r²SCAN run on ScN (F-43m), on the lattice of InN finished: calculated E_gap = 2.77 eV [experiment: unstrained ScN (Fm-3m): band gap = 0.9 eV]
GW (G0W0@PBE) run on AlCl3 (C2/m), +0.5% uniaxial strain along [010] finished: calculated E_gap = 7.86 eV
LDA run on monoclinic In5N2As3 (C2), -1.5% biaxial strain in the (001) plane finished: calculated E_gap = 0.00 eV
HSE06 run on rhombohedral EuCO3 (europium(II) carbonate) (R3m) finished: calculated E_gap = 2.72 eV
PBEsol run on orthorhombic Bi2Sc4InGaN8 (Cmmm) finished: calculated E_gap = 0.00 eV
PBEsol run on orthorhombic Nb2O5 (niobia) (Pmmn), +2% uniaxial strain along [001] finished: calculated E_gap = 2.38 eV [experiment: unstrained Nb2O5 (amorphous): band gap = 3.4 eV]
LDA run on tetragonal ScMoMnCo (P4mm) finished: calculated E_gap = 0.00 eV
B3LYP run on trigonal ZnGeN2 (zinc germanium nitride) (P3m1), +0.8% uniaxial strain along [11-20] finished: calculated E_gap = 0.69 eV [experiment: unstrained ZnGeN2 (Pna21): band gap = 3.42 eV (powder)]
r²SCAN run on rhombohedral Y3AlO6 (R3), +0.8% biaxial strain in the (0001) plane finished: calculated E_gap = 5.18 eV
HSE06 run on Ga4NPAs2 (I-4) finished: calculated E_gap = 1.26 eV
HSE06@PBE run on trigonal K2NaCl3 (P-3m1), -0.75% biaxial strain in the (0001) plane finished: calculated E_gap = 6.49 eV
PBE+D3(BJ) run on TaSe2 (P63/mmc), +1.5% biaxial strain in the (0001) plane, other dimensions held finished: calculated E_gap = 0.00 eV [experiment: unstrained TaSe2 (P63/mmc): band gap = 0 eV (a metal, no gap)]
PBE run on MgAg2In (Fm-3m), -1.5% uniaxial strain along [111] finished: calculated E_gap = 0.00 eV
mBJ run on monoclinic TaSbO5 (C2/m) finished: calculated E_gap = 2.90 eV
HSEsol run on trigonal InAlN2 (P3m1), +1% biaxial strain in the (0001) plane finished: calculated E_gap = 1.92 eV [experiment: Al0.5In0.5N (alloy, wurtzite, P63mc): optical gap = 2.56 eV (film, sputtered on sapphire, degenerate n-type 10^20-10^21 cm-3, Burstein-Moss shifted)]
PBEsol run on orthorhombic LaYAl2O6 (Imm2), -1.5% uniaxial strain along [001] finished: calculated E_gap = 4.18 eV
r²SCAN run on rhombohedral BiFeO3 (BFO) (R3m) finished: calculated E_gap = 0.00 eV
HSE06 run on CdI2-type tin(IV) selenide finished: calculated E_gap = 0.97 eV [experiment: band gap = 1.02 eV]
HSE06@PBE run on trigonal Mg2AsCl (P3m1), +2.4% biaxial strain in the (0001) plane finished: calculated E_gap = 2.13 eV
PBE+D3(BJ) run on monoclinic GaTaS2Se2 (Pm) (remark: doubtful: the gap is so narrow that the bands may be crossed or inverted) finished: calculated E_gap = 0.02 eV
PBEsol run on fluorite-type cobalt disilicide (Fm-3m), +2.4% uniaxial strain along [111], other dimensions held finished: calculated E_gap = 0.00 eV
HSE06@PBE run on trigonal Bi3Te2Se (P3m1), +0.5% biaxial strain in the (0001) plane (remark: doubtful: the gap is so narrow that the bands may be crossed or inverted) finished: calculated E_gap = 0.04 eV
PBEsol run on monoclinic Ge2InSbTe5 (Cm) finished: calculated E_gap = 0.00 eV
HSE06@PBE run on HfSnS4 (P-3m1), -0.8% biaxial strain in the (0001) plane finished: calculated E_gap = 1.77 eV